CaYCuAg in F-43m
functional: LDA
volume: 20.9 Å³ per atom

AgCuGa in P-6m2
functional: HSE06
volume: 15.2 Å³ per atom

NaPt$_{2}$Se$_{3}$ in R-3m
functional: HSE06
volume: 23.4 Å³ per atom

Mo5RuCuAl in Pmm2
functional: PBEsol
volume: 14.4 Å³ per atom

BaSrHf2O6 in R3, at 2.5 GPa
functional: SCAN+rVV10
volume: 14.8 Å³ per atom

Ta$_{3}$In in P4/mmm, -1.2% (100) biaxial strain
functional: MS2
volume: 18.2 Å³ per atom

K$_{2}$HOCl in P2$_{1}$/m, under uniaxial strain of +2% in the [001] direction
functional: r²SCAN
volume: 21.1 Å³ per atom

Ga$_{3}$PAsSb in Cm
functional: PET-OMat-S (machine-learned potential)
volume: 24.7 Å³ per atom

rock-salt aluminum nitride, under uniaxial strain of -1.6% in the [111] direction
functional: LDA
volume: 8.0 Å³ per atom
experimental value: unstrained AlN (P63mc): volume = 10.43 Å³/atom (diffraction)

YScCSe in P63mc
functional: PET-MAD-S 1.6 (machine-learned potential)
volume: 18.3 Å³ per atom

Zn$_{2}$YSi$_{2}$ in P4/mmm
functional: HSE12
volume: 17.6 Å³ per atom

K$_{2}$ZnS$_{2}$ in Ibam
functional: r²SCAN
volume: 26.2 Å³ per atom